Computed values

When BiFeO3 (R3c) is measured, the ordered moment is 4.11 μB (rhombohedrally distorted perovskite, single crystal, for Fe). Within mBEEF, rhombohedral BiFeO3 [No. 161] is found to have a maximum site-projected spin moment of 3.977 μ_B.
A film with its surfaces parallel to the (010) planes of Mn2Rh3Ge (about 13 Å thick (on the ordered crystal's own axes)) was studied in PBEsol+DMFT, where its maximum long-time d-shell magnetic moment in the paramagnetic phase equals 4.066 μ_B and its largest instantaneous d-shell magnetic moment equals 4.151 μ_B.
Within DFT (PBEsol), the (111) surface of Co3Pd [Pm-3m] (8.3 Å film) is found to have a γ_surf of 2.08 J m⁻².
Within r2SCAN+D3(BJ)-ATM, a (110)-oriented surface of Zr2O [No. 58] (11.4 Å film) is found to have a D(E) averaged from about 0.2 eV below to about 0.2 eV above EF of 0.671 states/eV per atom.
Within WC, the (100) surface of La3Al2Sn2 [Immm] (11.0 Å film) is found to have a workfunction of 3.17 eV.
MgSnFeF6 [C2] was studied in DFT (r2SCAN), where its unit-cell parameter a equals 5.264 Å, its unit-cell edge length b equals 9.550 Å and its lattice parameter c equals 5.060 Å.
A substitutional silicon impurity at the gallium site (Si_{Ga}) (next to 1 Fe and 10 Ga) in MnFeGa12 [No. 38] (1 in 24) was studied in r2SCAN+SOC (remark: doubtful: the cells may differ in a second way, such as a distortion that only some of them made, so their differences needn't come from the stated change), where its D(E) averaged from about 0.4 eV below to about 0.4 eV above EF equals 0.327 states/eV per atom.
Within DFT (r2SCAN), a substitutional selenium impurity at the antimony site (Se_{Sb}) in NaHgPbSb [No. 216] (1 in 8) is found to have an energy of substitution of -0.60 eV.
A neutral Sc vacancy in ScPt2Zn [P4/mmm] (32-atom cell) was studied in v2-sregTM, where its D(E) averaged from about 0.4 eV below to about 0.4 eV above EF equals 0.314 states/eV per atom.
Within hybrid DFT (HSE06), a film with its surfaces parallel to the (11-20) planes of Ca2Mg2Cu (about 8 Å thick (on the ordered crystal's own axes), with Ba for the outermost Ca) is found to have a workfunction of 2.75 eV.
Within AM05, HfNb2P [Cmcm] is found to have a D(E) averaged from about 0.4 eV below to about 0.4 eV above EF of 0.523 states/eV per atom.
CaRuNiGa2 [No. 119] was studied in DFT (PBEsol), where its volume equals 17.3 Å³/atom.
KNaLiRhH6 [No. 216] was studied in DFT (r2SCAN), where its me* equals 0.64 mₑ.
The (11-20) surface of KZnSb [P63/mmc] (9.0 Å film) was studied in DFT (PBEsol), where its γ_surf equals 0.47 J m⁻².
La2NiCuO6 [No. 148] was studied in DFT (PBEsol), where its volume equals 11.1 Å³/atom.
A substitutional cobalt impurity at the copper site (Co_{Cu}) in YNi3Cu2 [No. 191] (1 in 12) was studied in DFT (r2SCAN), where its unit-cell parameter a equals 4.909 Å, its lattice parameter c equals 3.919 Å, its average nearest-neighbor distance at the 6-coordinate dopant site equals 2.396 Å and its per-atom volume change ΔV/V0 equals -0.069 %.
A (100)-oriented surface of Si7C [No. 121] (7.8 Å film) was studied in DFT (PBEsol), where its theoretical band-gap energy equals 0.00 eV.
Sc4SiGe3O14 [P1] was studied in DFT (r2SCAN), where its mean Ge–neighbor distance (4 nearest neighbors) equals 1.745 Å.
Li6Ce2BiAs3 [No. 8] was studied in DFT (r2SCAN), where its D(E) averaged from about 0.4 eV below to about 0.4 eV above EF equals 1.193 states/eV per atom, its DOS spin polarization near EF equals 89.77 % and its maximum site-projected spin moment equals 0.845 μ_B.
Within HSEsol, a 2D slab of SnBr2 [No. 164] (4 layers) is found to have an IP of 6.85 eV.
Within SevenNet-0 (machine-learned potential), Zn2OS [No. 122] (remark: without LO-TO splitting) is found to have a highest-frequency Γ mode without LO–TO splitting of 402 cm⁻¹.
A substitutional tantalum impurity at the niobium site (Ta_{Nb}) (next to 4 Nb and 12 V) in Nb3V8Mo [No. 156] (1 in 9) was studied in DFT (r2SCAN), where its D(E) averaged from about 0.4 eV below to about 0.4 eV above EF equals 0.824 states/eV per atom.
A (010)-oriented surface of Y3Au2Ge4 [No. 12] (6.6 Å film) was studied in DFT (PBEsol), where its workfunction equals 4.15 eV.
A 2D slab of VOF3 was studied in r2SCAN+D3(BJ)-ATM, where its electron affinity (EA) equals 6.37 eV.